First-principles data

| crystal | space group | system | method | remark | result | expt. |
|---|---|---|---|---|---|---|
| Sc2SeTe2 | P-6m2 | +2% biaxial strain in the (0001) plane | PET-OMAD-S (machine-learned potential) | - | volume per atom 30.6 Å^3/atom | - |
| Pt-Pd-Co compound PtPdCo$_2$ | No. 47 | - | EAM (force field) | without LO-TO splitting | highest optical phonon frequency at Γ 256 1/cm | - |
| α-KHF2 | I4/mcm | -0.75% uniaxial strain along [100] | PBE | - | computed band gap E$_g$ 6.91 eV | - |
| K3Ta2NbS9 | P4/mmm | - | PBEsol | - | crystal density 4.279 g/cm3; average nearest-neighbor distance 2.601 angstrom; unit-cell edge length a 4.810 angstrom; c-axis length 14.44 angstrom; average S-site bond length (2 nearest neighbors) 2.405 angstrom | - |
| Ta$_2$Mo$_2$Se$_5$Te$_3$ | No. 156 | - | PBE+D3(BJ) | doubtful | c-axis length 26.20 angstrom | - |
| Al4PSb3 | Cm | - | PBEsol | - | volume per atom 26.9 Å^3/atom | - |
| Pt | Fm-3m | - | r2SCAN | - | volume per atom 15.3 Å^3/atom | volume 15.08 Å³/atom (diffraction) |
| Hf₂SrBaO₆ | No. 225 | - | WC | - | volume per atom 14.1 Å^3/atom | - |